| Compound | Space group | Case | Theory | Remark | Result | observed |
|---|---|---|---|---|---|---|
| tetragonal Ag2NiSi | #119 | - | PET-OMat-S (machine-learned potential) | without LO-TO splitting | highest Γ-point phonon frequency 204 cm^-1 | - |
| hexagonal GaSc3C | #194 | in the unit cell of Sc3GaO | PBEsol | doubtful | basal-plane ρ_e-ph at 300 K 55.76 μΩ-cm; 300 K lattice-scattering resistivity along c 45.93 μΩ-cm; EPC constant λ 0.105; electron MFP at 300 K 9.678 nm | - |
| orthorhombic Fe2Mn2YGdSi4 | #21 | - | PBEsol | - | ΔE_f -0.7 eV per atom | - |
| A15 PtV3 | - | uniaxial strain ∥ [110]: -0.75% | r²SCAN | - | electronic density of states near the Fermi level (within about 0.2 eV) 1.365 states/eV per atom; E_strain 0.593 meV per atom; uniaxial stress (tension positive) -1.983 GPa | - |
| hexagonal W2TaN3 | #186 | - | r²SCAN | - | a-axis lattice constant 2.989 angstrom; c-axis length 18.82 angstrom; calculated density 13.48 g/cc; average nearest-neighbor distance ⟨d_NN⟩ 1.969 angstrom | - |
| orthorhombic RuTa5 | #65 | uniaxial strain ∥ [100]: +4.5% | r²SCAN | - | a-axis lattice constant 4.858 angstrom; lattice constant b 13.51 angstrom; c-axis length 3.189 angstrom; calculated density 15.96 g/cc; average nearest-neighbor distance ⟨d_NN⟩ 2.728 angstrom; shortest center-to-vertex distance in the Ru coordination polyhedron 2.695 angstrom | - |
| tetragonal ordered In0.75Ga0.25As | #121 | in the unit cell of In3GaSb4 | r²SCAN | - | average nearest-neighbor distance ⟨d_NN⟩ 2.734 angstrom; mean bond length between the As site and its 4 nearest neighbours 2.794 angstrom | - |
| K2Li4PSb | Pmm2 | - | PBEsol | - | electron effective mass m* 0.27 mₑ | - |
| rhombohedral B3AlPSb3 | #160 | - | r²SCAN | - | lowest zone-center optical phonon frequency (negative if imaginary) 52.11 cm^-1 | - |
| tetragonal AlPd2Nb | #123 | - | PBEsol | - | bulk modulus B_0 195 GPa | - |
| monoclinic CsH2N | #11 | - | r²SCAN | - | mean atomic volume 18 Å³ per atom | - |
| BaHfS3 | R-3c | - | SOGGA11-X | - | computed min. direct gap 3.631 eV | - |
| orthorhombic Li3ClI2 | #44 | -0.75% isotropic strain within the (001) plane | PBEsol | - | E_strain 0.149 meV per atom; mean biaxial stress (tension positive) -0.117 GPa | - |
| orthorhombic silicon monotelluride | #36 | (010)-plane biaxial strain: -3%, cell clamped out of plane | r2SCAN+D3(BJ) | - | average nearest-neighbor distance ⟨d_NN⟩ 2.420 angstrom; shortest center-to-vertex distance in the Si coordination polyhedron 2.331 angstrom; maximum first-shell bond length around silicon 2.508 angstrom | - |
| tetragonal NbSiAs | #129 | - | BLYP | - | mean atomic volume 17 Å³ per atom | volume 16.04 Å³/atom (diffraction) |
| rhombohedral ordered In0.5Ga0.5N | #160 | -1% isotropic strain within the (0001) plane | r²SCAN | - | mean atomic volume 13 Å³ per atom | - |
| orthorhombic PdY | #63 | uniaxial strain ∥ [010]: +2.4% | r²SCAN | - | maximum first-shell bond length around palladium 3.021 angstrom; avg. transverse strain ε_T -0.842 % | - |
| tetragonal Ir2RuW | #139 | - | PBEsol | without LO-TO splitting | highest Γ-point phonon frequency 217 cm^-1 | - |
| Mg3HgTe4 | Pm | - | SevenNet-l3i5 (machine-learned potential) | - | ΔE_f -0.7 eV per atom | - |
| Li5AgCu4 | Cmmm | - | HSE12 | - | computed VBM–CBM gap 0.0 eV | - |
| orthorhombic Al3GaN3As | #38 | in the unit cell of GaAl3N3P | LDA | - | electronic density of states near the Fermi level (within about 0.2 eV) 0.080 states/eV per atom | - |
| hexagonal zinc telluride | #181 | - | r2SCANh | - | computed min. direct gap 1.557 eV | ZnTe (F-43m): band gap 2.26 eV |
| Sc2AuGa3 | P3m1 | - | PBEsol | - | bulk modulus B_0 98 GPa | - |
| cubic YCd2 | #227 | - | LDA | without LO-TO splitting | highest Γ-point phonon frequency 209 cm^-1 | - |
| hexagonal Sc2GeSe | #194 | in the unit cell of Sc2GeTe | PBEsol | - | computed VBM–CBM gap 0.0 eV | - |
| rhombohedral AlZnAsS | #160 | +1% isotropic strain within the (10-10) plane | r²SCAN | - | lowest zone-center optical phonon frequency (negative if imaginary) 75.22 cm^-1; average high-frequency dielectric constant 6.777; zero-frequency electronic refractive index (directional average) 2.603 | - |
| GaNbO4 | F-43m | on the lattice of AlNbO4 | r2SCANh | - | computed min. direct gap 6.525 eV | - |
| hexagonal beryllium nitride | - | +2.4% isotropic strain within the (0001) plane | PBEsol | without LO-TO splitting | highest Γ-point phonon frequency 1124 cm^-1 | - |
| Hg2SnSiAs4 | I-4 | - | Hartree-Fock+SOC | - | mean atomic volume 27 Å³ per atom | - |
| triclinic Ga2CdSe3Te | #1 | - | WC | doubtful: it includes the strain energy of another functional's geometry | ΔE_f -0.5 eV per atom | - |
| rhombohedral Pb4SnSe4Te | #160 | - | LDA | - | ΔE_f -0.5 eV per atom | - |
| trigonal Ag2Sc3 | #164 | - | r²SCAN | - | electronic density of states near the Fermi level (within about 0.2 eV) 0.963 states/eV per atom; directionally averaged bare plasma frequency 2.945 eV; basal-plane Drude plasma energy ħω_p 2.955 eV; bare c-axis plasma frequency ω_p,c 2.924 eV; ρ_0λ averaged over transport directions 16.07 10⁻¹⁶ Ω m²; product of resistivity and electron mean free path in the ab plane 16.25 10⁻¹⁶ Ω m² | - |